Within r2SCAN, Si3C2Ge (I-4m2, No. 119) (biaxial ε_∥ = +1.5%, (100) plane) is found to have a density of states within about 0.2 eV of the Fermi energy of 0.158 states/eV per atom, a free-carrier plasma energy averaged over all directions of 3.957 eV, a directionally averaged resistivity–mean free path product of 25.02 10⁻¹⁶ Ω m², a total energy per atom referenced to zero strain of 4.697 meV per atom and a direction-averaged in-plane stress σ_ip (positive for tension) of 4.171 GPa. As measured, unstrained SrRuO3 (perovskite, Pnma) has an ordered moment of 1.4 μB (for Ru, neutron diffraction). Within HSE06, tetragonal perovskite SrRuO3 (I4/mcm, No. 140) (biaxial ε_∥ = -0.5%, (110) plane) is found to have a density of states within about 0.2 eV of the Fermi energy of 0.179 states/eV per atom, a spin polarization ratio near the Fermi energy of -99.99 %, a largest single-site spin moment (m_max) of 1.251 μ_B, a total energy per atom referenced to zero strain of 0.839 meV per atom and a direction-averaged in-plane stress σ_ip (positive for tension) of -2.168 GPa. Within r2SCAN, Au3Ag4 (Immm) (+1.2% uniaxial strain along [010]) is found to have a density of states within about 0.2 eV of the Fermi energy of 0.228 states/eV per atom, a total energy per atom referenced to zero strain of 0.443 meV per atom and a uniaxial normal stress (compression negative) of 0.697 GPa. Mg3Cu2ZnSi2 (P3m1, No. 156) was studied in rVV10, where its density of states within about 0.2 eV of the Fermi energy equals 0.313 states/eV per atom. Within r2SCAN, Sr2MgZn (P4/mmm, No. 123) is found to have a density of states within about 0.2 eV of the Fermi energy of 0.754 states/eV per atom and a ⟨v_F⟩ of 4.556 10⁵ m/s. Within LDA, W2VSi2Ge (Cmmm, No. 65) (lattice fixed to that of Ti2VSi2Ge) is found to have a density of states within about 0.2 eV of the Fermi energy of 0.692 states/eV per atom. MgYAuGa (F-43m) (+1% uniaxial strain along [110]) was studied in r2SCAN+SOC (remark: doubtful), where its density of states within about 0.2 eV of the Fermi energy equals 0.319 states/eV per atom and its ⟨v_F⟩ equals 8.621 10⁵ m/s. Ag3BiTe4 (C2/m, No. 12) was studied in PBEsol, where its density of states within about 0.2 eV of the Fermi energy equals 0.385 states/eV per atom. Within MS-B86bl, WMoSiGe3 (Amm2, No. 38) is found to have a density of states within about 0.2 eV of the Fermi energy of 0.161 states/eV per atom. Ag2Pd3Zn (P4/mmm, No. 123) was studied in r2SCAN+SOC, where its density of states within about 0.2 eV of the Fermi energy equals 0.280 states/eV per atom. Mg6AgSn (P4/mmm, No. 123) (lattice fixed to that of Mg6InSn) was studied in HSE06, where its density of states within about 0.2 eV of the Fermi energy equals 0.370 states/eV per atom. Al2RuPd (Fm-3m, No. 225) was studied in WC, where its density of states within about 0.2 eV of the Fermi energy equals 0.350 states/eV per atom. Within PBEsol, Zr2CoNi (P21/m, No. 11) (at 8 GPa) is found to have a density of states within about 0.2 eV of the Fermi energy of 0.781 states/eV per atom. Within WC, cubic ReO3 (Pm-3m) (+0.5% uniaxial strain along [111]) is found to have a density of states within about 0.2 eV of the Fermi energy of 0.221 states/eV per atom, a ⟨v_F⟩ of 8.679 10⁵ m/s, a total energy per atom referenced to zero strain of 0.200 meV per atom and a uniaxial normal stress (compression negative) of 0.965 GPa. VNb2C2 (R-3m, No. 166) was studied in PBEsol, where its density of states within about 0.2 eV of the Fermi energy equals 0.436 states/eV per atom, its Voigt–Reuss–Hill shear modulus equals 140.2 GPa, its modulus of elasticity (Hill average) equals 354.5 GPa, its elastic stiffness constant C11 equals 464.5 GPa, its elastic stiffness constant C12 equals 112.8 GPa and its elastic stiffness constant C13 equals 162.8 GPa. Within LDA+SOC, MgScTa (I4mm) is found to have a density of states within about 0.2 eV of the Fermi energy of 0.603 states/eV per atom and a ⟨v_F⟩ of 2.741 10⁵ m/s. Within PBEsol, HfNb2Si2C5 (R3m, No. 160) (remark: doubtful: the average over energy may be far from the value at the Fermi level itself, and can even change the other way) is found to have a density of states within about 0.2 eV of the Fermi energy of 0.369 states/eV per atom. Within LDA, TaAu3Zn2 (P4/mmm, No. 123) is found to have a density of states within about 0.2 eV of the Fermi energy of 0.356 states/eV per atom. Within r2SCAN+SOC, Mg2Ti2Au2AgZn (P-4m2) is found to have a density of states within about 0.2 eV of the Fermi energy of 0.370 states/eV per atom. RhPt3 (Pmmm) was studied in HSE06, where its density of states within about 0.2 eV of the Fermi energy equals 1.327 states/eV per atom and its ⟨v_F⟩ equals 3.728 10⁵ m/s. Within rev-vdW-DF2, 2H-TaS2 (P63/mmc) (+3% biaxial strain in the (0001) plane) is found to have a density of states within about 0.2 eV of the Fermi energy of 0.891 states/eV per atom, a total energy per atom referenced to zero strain of 27.66 meV per atom and a direction-averaged in-plane stress σ_ip (positive for tension) of 7.415 GPa. Ta2P (P-62m, No. 189) was studied in revTPSS, where its density of states within about 0.2 eV of the Fermi energy equals 0.448 states/eV per atom. Ru2AuAl3 (P4/mmm, No. 123) was studied in WC, where its density of states within about 0.2 eV of the Fermi energy equals 0.237 states/eV per atom. Ag5Al (P4/mmm, No. 123) (+0.75% uniaxial strain parallel to [100]) was studied in PBEsol, where its density of states within about 0.2 eV of the Fermi energy equals 0.287 states/eV per atom, its total energy per atom referenced to zero strain equals 0.426 meV per atom and its uniaxial normal stress (compression negative) equals 0.542 GPa. FePdPt2 (P4/mmm, No. 123) (+1.5% uniaxial strain parallel to [110]) was studied in r2SCAN, where its density of states within about 0.2 eV of the Fermi energy equals 0.654 states/eV per atom, its ⟨v_F⟩ equals 3.925 10⁵ m/s, its largest single-site spin moment (m_max) equals 3.572 μ_B, its total energy per atom referenced to zero strain equals 2.309 meV per atom and its uniaxial normal stress (compression negative) equals 3.237 GPa. Li2BaSbP (I4mm, No. 107) (lattice fixed to that of Li2BaAsP) was studied in PBEsol, where its density of states within about 0.2 eV of the Fermi energy equals 0.113 states/eV per atom. Mo3Co3Al2 (R32, No. 155) (at 4 GPa) was studied in HSE06, where its density of states within about 0.2 eV of the Fermi energy equals 0.614 states/eV per atom. Within r2SCAN, Mg4LaAg (P4/mmm, No. 123) (remark: doubtful) is found to have a density of states within about 0.2 eV of the Fermi energy of 0.504 states/eV per atom. SnWSSe3 (P3m1, No. 156) (lattice fixed to that of TiWSSe3) was studied in r2SCAN+rVV10, where its density of states within about 0.2 eV of the Fermi energy equals 0.209 states/eV per atom. Ta4FeCo (I422, No. 97) ([110], [001] shear strain component = +4.5%) was studied in HSE06, where its density of states within about 0.2 eV of the Fermi energy equals 0.649 states/eV per atom, its total energy per atom referenced to zero strain equals 6.550 meV per atom and its shear stress σ_s equals 3.034 GPa. Experimentally, Mn3Pt (Pm-3m) has an ordered moment of 3 μB (for Mn, give or take 0.3, at 77 K, by neutron diffraction, on a powder). Within optB88-vdW, Mn3Pt (Pm-3m, No. 221) is found to have a density of states within about 0.2 eV of the Fermi energy of 1.234 states/eV per atom, a ⟨v_F⟩ of 3.523 10⁵ m/s, a spin polarization ratio near the Fermi energy of 15.41 % and a largest single-site spin moment (m_max) of 0.501 μ_B. TiNbO4 (I-4m2, No. 119) (+2% uniaxial strain parallel to [001]) was studied in PBEsol, where its density of states within about 0.2 eV of the Fermi energy equals 0.630 states/eV per atom, its spin polarization ratio near the Fermi energy equals 62.59 %, its largest single-site spin moment (m_max) equals 0.363 μ_B, its total energy per atom referenced to zero strain equals 1.097 meV per atom and its uniaxial normal stress (compression negative) equals 1.525 GPa.